Calculated properties

PET-MAD-S 1.6 (machine-learned potential) run on SnGe5Se6 [Pm] finished: shear modulus (Hill average) = 19.70 GPa, Young's modulus (Hill average) = 48.67 GPa
PET-OMat-S+D3(BJ) (machine-learned potential) run on BiSbTe3 [C2/m] finished: shear modulus (Hill average) = 16.52 GPa, Young's modulus (Hill average) = 42.95 GPa
PET-OMat-S (machine-learned potential) run on Pb3SeTe2 [P-6m2], on the lattice of Ca3SeTe2 finished: shear modulus (Hill average) = 16.36 GPa, Young's modulus (Hill average) = 44.74 GPa, elastic constant C11 = 62.48 GPa, elastic constant C12 = 47.41 GPa, elastic constant C13 = 51.90 GPa, elastic constant C33 = 91.95 GPa
DFT-LDA run on rock-salt GeS [Fm-3m] finished: shear modulus (Hill average) = 58.19 GPa, Young's modulus (Hill average) = 138.9 GPa, elastic constant C11 = 210.4 GPa, elastic constant C12 = 8.21 GPa, elastic constant C44 = 39.51 GPa, Poisson's ratio (Hill average) = 0.194
DFT (PBE) run on beta-Li3Sb, at the lattice parameters of Li3Bi finished: shear modulus (Hill average) = 20.13 GPa, Young's modulus (Hill average) = 47.30 GPa, elastic constant C11 = 34.12 GPa, elastic constant C12 = 19.32 GPa, elastic constant C44 = 38.25 GPa
MACE-MPA-0 (machine-learned potential) run on Ba4Se3O [Pm-3m] finished: shear modulus (Hill average) = 24.91 GPa, Young's modulus (Hill average) = 62.29 GPa, elastic constant C11 = 86.50 GPa, elastic constant C12 = 19.12 GPa, elastic constant C44 = 20.32 GPa, Poisson's ratio (Hill average) = 0.250
GFN1-xTB (tight binding) run on SiGe5 [P21] finished: shear modulus (Hill average) = 38.31 GPa, Young's modulus (Hill average) = 94.60 GPa, Poisson's ratio (Hill average) = 0.235, Vickers hardness (empirical estimate) = 5.785 GPa, longitudinal speed of sound in a polycrystal = 4.738 km/s, transverse speed of sound in a polycrystal = 2.790 km/s
CHGNet 0.3.0 (machine-learned potential) run on Cu [Fm-3m] finished: shear modulus (Hill average) = 31.10 GPa, Young's modulus (Hill average) = 87.97 GPa, elastic constant C11 = 188.8 GPa, elastic constant C12 = 161.9 GPa, elastic constant C44 = 53.95 GPa, Poisson's ratio (Hill average) = 0.414 [measured: shear modulus 46 GPa (fcc), Young's modulus 117 GPa (fcc), C11 171 GPa (single crystal, 298 K), C12 121 GPa (single crystal, 300 K), C44 75.3 GPa (fcc), Poisson's ratio 0.34 (fcc, 293 K)]
MACE-MPA-0 (machine-learned potential) run on ReLa2O5 [P4/n] finished: shear modulus (Hill average) = 51.25 GPa, Young's modulus (Hill average) = 136.2 GPa, elastic constant C11 = 213.2 GPa, elastic constant C12 = 99.49 GPa, elastic constant C13 = 94.65 GPa, elastic constant C33 = 188.3 GPa
DFT-LDA run on Ga4TeSeS2 [P3m1] finished: shear modulus (Hill average) = 24.23 GPa, Young's modulus (Hill average) = 59.93 GPa, elastic constant C11 = 103.7 GPa, elastic constant C12 = 29.73 GPa, elastic constant C13 = 16.55 GPa
MACE-MPA-0 (machine-learned potential) run on Ti3SrBa2O9 [P3m1] finished: shear modulus (Hill average) = 54.11 GPa, Young's modulus (Hill average) = 139.8 GPa, Poisson's ratio (Hill average) = 0.292, longitudinal speed of sound in a polycrystal = 5.789 km/s, transverse speed of sound in a polycrystal = 3.139 km/s, elastic Debye temperature = 442.3 K
PET-MAD-S 1.6 (machine-learned potential) run on MgO [Fm-3m] finished: shear modulus (Hill average) = 137.0 GPa, Young's modulus (Hill average) = 320.9 GPa, elastic constant C11 = 310.5 GPa, elastic constant C12 = 88.61 GPa, elastic constant C44 = 157.8 GPa [measured: shear modulus 128 GPa (cubic, polycrystal, 293 K), Young's modulus 320 GPa (cubic), C11 293 GPa (single crystal), C12 93 GPa (periclase, single crystal, 298 K, adiabatic), C44 155 GPa (cubic, single crystal, 298 K)]
PET-OMat-S (machine-learned potential) run on Rh3Ge [Pm-3m], on the lattice of Pd3Ge finished: shear modulus (Hill average) = 62.29 GPa, Young's modulus (Hill average) = 164.8 GPa, elastic constant C11 = 209.6 GPa, elastic constant C12 = 127.9 GPa, elastic constant C44 = 82.66 GPa, Poisson's ratio (Hill average) = 0.323
PET-OMat-S (machine-learned potential) run on Ni9Pt2Mn [P4/mmm] finished: shear modulus (Hill average) = 86.47 GPa, Young's modulus (Hill average) = 225.4 GPa, elastic constant C11 = 263.4 GPa, elastic constant C12 = 157.5 GPa, elastic constant C13 = 154.4 GPa, elastic constant C33 = 260.4 GPa
SevenNet-0 (machine-learned potential) run on FeHI [P63/mmc] (remark: not the ground state; doubtful: it relaxed to a cell whose proportions differ from the given one's by over 8%) finished: shear modulus (Hill average) = 30.68 GPa, Young's modulus (Hill average) = 71.78 GPa, elastic constant C11 = 89.20 GPa, elastic constant C12 = 33.48 GPa, elastic constant C13 = -23.40 GPa, elastic constant C33 = 175.9 GPa
MACE-MPA-0 (machine-learned potential) run on Al2Cu3Co3 [Fmmm] finished: shear modulus (Hill average) = 66.86 GPa, Young's modulus (Hill average) = 174.9 GPa
PET-MAD-S 1.6 (machine-learned potential) run on Re2N3F3 [C2] finished: shear modulus (Hill average) = 51.68 GPa, Young's modulus (Hill average) = 129.8 GPa
DFT (PBEsol) run on antiperovskite Sr3PbO [Pm-3m] finished: shear modulus (Hill average) = 37.82 GPa, Young's modulus (Hill average) = 89.56 GPa, elastic constant C11 = 92.90 GPa, elastic constant C12 = 24.45 GPa, elastic constant C44 = 40.42 GPa, Poisson's ratio (Hill average) = 0.184
MACE-MPA-0 (machine-learned potential) run on ordered Ga0.5Al0.5N [P3m1] finished: shear modulus (Hill average) = 105.4 GPa, Young's modulus (Hill average) = 261.8 GPa, elastic constant C11 = 322.2 GPa, elastic constant C12 = 114.0 GPa, elastic constant C13 = 70.44 GPa, elastic constant C33 = 366.3 GPa
PET-MAD-S 1.6 (machine-learned potential) run on HfSiC2 [P3m1] finished: shear modulus (Hill average) = 82.42 GPa, Young's modulus (Hill average) = 212.6 GPa, elastic constant C11 = 306.4 GPa, elastic constant C12 = 91.36 GPa, elastic constant C13 = 88.13 GPa, elastic constant C33 = 376.2 GPa
PET-OMat-S (machine-learned potential) run on AlGa3InN5 [R3m] finished: shear modulus (Hill average) = 93.37 GPa, Young's modulus (Hill average) = 233.8 GPa, Poisson's ratio (Hill average) = 0.252, Vickers hardness (empirical estimate) = 14.10 GPa, longitudinal speed of sound in a polycrystal = 7.054 km/s, transverse speed of sound in a polycrystal = 4.061 km/s
DFT (PBE) run on TiSiO4 [F-43m], at the lattice parameters of ZrSiO4 finished: shear modulus (Hill average) = 32.45 GPa, Young's modulus (Hill average) = 83.01 GPa, elastic constant C11 = 94.63 GPa, elastic constant C12 = 46.61 GPa, elastic constant C44 = 39.70 GPa
DFT (PBEsol) run on Sc2Ga5InN8 [P-42m] finished: shear modulus (Hill average) = 67.23 GPa, Young's modulus (Hill average) = 177.8 GPa, elastic constant C11 = 217.2 GPa, elastic constant C12 = 139.7 GPa, elastic constant C13 = 140.0 GPa
LAK run on trigonal Bi2Mg3 (remark: doubtful) finished: shear modulus (Hill average) = 13.05 GPa, Young's modulus (Hill average) = 34.74 GPa, elastic constant C11 = 59.07 GPa, elastic constant C12 = 28.08 GPa, elastic constant C13 = 16.26 GPa, elastic constant C33 = 69.50 GPa [measured: shear modulus 13.4 GPa (resonant ultrasound spectroscopy), Young's modulus 36 GPa (by resonant ultrasound spectroscopy)]